Calculated properties

GGA-PBE gives Ag2CuAl (P3m1) a D_calc of 8.001 g/cm³, a mean nearest-neighbour distance of 2.668 Å, an a-axis lattice constant of 2.876 Å, a cell length c of 8.872 Å and a mean Al-site bond distance (CN = 12) of 2.775 Å.
PBE+D3(BJ) predicts that zinc tin nitride (ZnSnN2) (P-6m2) has a D_calc of 6.659 g/cm³, a mean nearest-neighbour distance of 2.030 Å, an a-axis lattice constant of 3.517 Å, a cell length c of 4.939 Å and a mean Sn-site bond distance (CN = 3) of 2.030 Å.
GGA-PBE predicts that YInBN3 (I4mm) has a D_calc of 5.273 g/cm³, a mean nearest-neighbour distance of 1.677 Å, an a-axis lattice constant of 3.771 Å, a cell length c of 11.36 Å and a mean B-site bond distance (CN = 6) of 2.260 Å.
GGA-PBEsol gives HfCrC (P3m1) a D_calc of 10.71 g/cm³, a mean nearest-neighbour distance of 2.077 Å, an a-axis lattice constant of 3.035 Å, a cell length c of 4.715 Å and a mean Cr-site bond distance (CN = 3) of 1.998 Å.
GGA-PBE gives TaNb6C7 (P-6m2) a D_calc of 8.392 g/cm³, a mean nearest-neighbour distance of 2.274 Å, an a-axis lattice constant of 3.056 Å, a cell length c of 20.13 Å and a mean C-site bond distance (CN = 6) of 2.276 Å.
GGA-PBE gives YAgO2 (P63/mmc) a D_calc of 5.649 g/cm³, a mean nearest-neighbour distance of 2.126 Å, an a-axis lattice constant of 3.531 Å, a cell length c of 12.45 Å and a minimum Ag–neighbor distance d_min of 2.072 Å.
GGA-PBEsol predicts that Sr2ZrTiO6 (P4/mcc) has a D_calc of 5.325 g/cm³, a mean nearest-neighbour distance of 2.106 Å, an a-axis lattice constant of 5.605 Å and a cell length c of 8.144 Å.
GGA-PBEsol gives Ga4PBi2Sb (I-42m) a D_calc of 6.397 g/cm³, a mean nearest-neighbour distance of 2.510 Å, an a-axis lattice constant of 6.032 Å, a cell length c of 12.12 Å and a mean Bi-site bond distance (CN = 4) of 2.698 Å.
r²SCAN gives HfW2Si6 (C2/m) a D_calc of 9.218 g/cm³, a mean nearest-neighbour distance of 2.617 Å, an a-axis lattice constant of 8.588 Å, a cell length b of 3.240 Å, a cell length c of 9.962 Å and a β (conventional cell) of 111.8 deg.
GGA-PBE predicts that ScZn2SbO6 (Fm-3m) has a D_calc of 5.146 g/cm³, a mean nearest-neighbour distance of 2.137 Å, an a-axis lattice constant of 7.979 Å and a mean Zn-site bond distance (CN = 12) of 2.821 Å.
GGA-PBE gives LaSnScTiO6 (F-43m) a D_calc of 5.732 g/cm³, a mean nearest-neighbour distance of 2.139 Å, an a-axis lattice constant of 8.027 Å and a mean Sc-site bond distance (CN = 6) of 2.064 Å.
GGA-PBE gives TiAl3N4 (Pm-3m) a D_calc of 4.328 g/cm³, a mean nearest-neighbour distance of 2.070 Å, an a-axis lattice constant of 4.139 Å and a mean Al-site bond distance (CN = 6) of 2.070 Å.
GGA-PBEsol predicts that CuCNTe (R3m) has a D_calc of 3.950 g/cm³, a mean nearest-neighbour distance of 1.567 Å, an a-axis lattice constant of 4.271 Å, a cell length c of 17.34 Å and a mean distance between the Te site and its first-shell neighbors of 2.047 Å.
DFT-LDA gives Zn4GeSi3Sb8 (P-4) a D_calc of 5.399 g/cm³, a mean nearest-neighbour distance of 2.586 Å, an a-axis lattice constant of 6.003 Å, a cell length c of 11.88 Å and a mean distance between the Sb site and its first-shell neighbors of 2.592 Å.
GGA-PBEsol gives Lu4PN3 (Pm-3m) a D_calc of 10.80 g/cm³, a mean nearest-neighbour distance of 2.458 Å, an a-axis lattice constant of 4.916 Å and a mean N-site bond distance (CN = 6) of 2.458 Å.
GGA-PBE gives chalcopyrite CuGaTe2 (I-42d) a D_calc of 5.715 g/cm³, a mean nearest-neighbour distance of 2.615 Å, an a-axis lattice constant of 6.093 Å, a cell length c of 12.16 Å and a mean Te-site bond distance (CN = 4) of 2.637 Å. In the lab, it shows a density of 5.99 g/cm³ (chalcopyrite) and a = 5.99 Å (298 K).
GGA-PBEsol predicts that Sr2TiSnO6 (Fm-3m) (+2% biaxial strain in the (001) plane) has a D_calc of 5.603 g/cm³, a mean nearest-neighbour distance of 2.135 Å, a shortest Ti nearest-neighbour distance of 1.916 Å, a maximum first-shell Ti–neighbour separation r_max of 1.983 Å and a lattice strain Δd/d0 of the (001) planes of -1.121 %.
GGA-PBEsol gives Mg2Zn2S3Se (P3m1) a D_calc of 3.395 g/cm³, a mean nearest-neighbour distance of 2.374 Å, an a-axis lattice constant of 3.939 Å, a cell length c of 12.90 Å and a mean Mg-site bond distance (CN = 4) of 2.445 Å.
GGA-PBEsol predicts that MgHg3S4 (Pm) has a D_calc of 6.333 g/cm³, a mean nearest-neighbour distance of 2.500 Å, an a-axis lattice constant of 6.716 Å, a cell length b of 4.141 Å, a cell length c of 7.111 Å and a β (conventional cell) of 90.02 deg.
GGA-PBE predicts that PdRuSi2 (P21/m) has a D_calc of 7.676 g/cm³, a mean nearest-neighbour distance of 2.436 Å, an a-axis lattice constant of 5.662 Å, a cell length b of 3.115 Å, a cell length c of 6.468 Å and a β (conventional cell) of 90.49 deg.
PBE+D3(BJ) gives HfVCl8 (P2) a D_calc of 3.330 g/cm³, a mean nearest-neighbour distance of 2.307 Å, an a-axis lattice constant of 6.046 Å, a cell length b of 7.193 Å, a cell length c of 6.197 Å and a β (conventional cell) of 108.3 deg.
GGA-PBEsol predicts that Al4In7GaN12 (P3m1) has a D_calc of 5.942 g/cm³, a mean nearest-neighbour distance of 1.997 Å, an a-axis lattice constant of 6.695 Å, a cell length c of 8.275 Å and a mean In-site bond distance (CN = 4) of 2.126 Å.
GGA-PBEsol gives K3W2OBr10 (I4/mmm) a D_calc of 4.488 g/cm³, a mean nearest-neighbour distance of 2.583 Å, an a-axis lattice constant of 7.302 Å, a cell length c of 18.04 Å and a mean distance between the W site and its first-shell neighbors of 1.861 Å.
GGA-PBEsol predicts that CsCl-type TiAu has a D_calc of 12.17 g/cm³, a mean nearest-neighbour distance of 2.789 Å, an a-axis lattice constant of 3.221 Å and a mean Au-site bond distance (CN = 8) of 2.789 Å. As measured, TiAu (Pm-3m) has a = 3.254 Å (diffraction).
GGA-PBEsol gives In4N3As (P3m1) a D_calc of 6.609 g/cm³, a mean nearest-neighbour distance of 2.218 Å, an a-axis lattice constant of 3.673 Å, a cell length c of 12.39 Å and a mean N-site bond distance (CN = 4) of 2.196 Å.
GGA-PBE gives manganese (Mn) (Im-3m) (remark: not the ground state) a D_calc of 8.330 g/cm³, a mean nearest-neighbour distance of 2.423 Å, an a-axis lattice constant of 2.798 Å and a mean Mn-site bond distance (CN = 8) of 2.423 Å. In experiments on Mn (cubic), the density is 7.4 g/cm³ (293 K).
GGA-PBEsol gives RbHClF (Ima2) a D_calc of 2.751 g/cm³, a mean nearest-neighbour distance of 1.705 Å, an a-axis lattice constant of 7.884 Å, a cell length b of 6.591 Å, a cell length c of 6.547 Å and a mean Rb-site bond distance (CN = 12) of 3.304 Å.
GGA-PBEsol predicts that Heusler VCo2Al has a D_calc of 7.082 g/cm³, a mean nearest-neighbour distance of 2.461 Å, an a-axis lattice constant of 5.684 Å and a mean Co-site bond distance (CN = 8) of 2.461 Å. In the lab, it shows a = 5.722 Å (Heusler).
GGA-PBEsol predicts that In5PNSb3 (R3m) has a D_calc of 5.722 g/cm³, a mean nearest-neighbour distance of 2.546 Å, an a-axis lattice constant of 4.287 Å, a cell length c of 53.84 Å and a mean N-site bond distance (CN = 4) of 2.418 Å.
GGA-PBEsol predicts that In2Cu (Fm-3m) (+1.6% uniaxial strain along [001]) has a D_calc of 7.873 g/cm³, a mean nearest-neighbour distance of 2.718 Å, a shortest In nearest-neighbour distance of 2.718 Å, a maximum first-shell In–neighbour separation r_max of 2.718 Å and a mean lateral strain ε_lat of -0.403 %.
GGA-PBE gives MoRe (Pm-3m) (pressure: 16 GPa) a D_calc of 15.98 g/cm³, a mean nearest-neighbour distance of 2.670 Å and a minimum Mo–neighbor distance d_min of 2.670 Å.
r²SCAN+rVV10 gives HfGeSi2O8 (Pmm2) a D_calc of 5.856 g/cm³, a mean nearest-neighbour distance of 1.794 Å, an a-axis lattice constant of 2.900 Å, a cell length b of 3.495 Å, a cell length c of 12.18 Å and a mean Si-site bond distance (CN = 4) of 1.758 Å.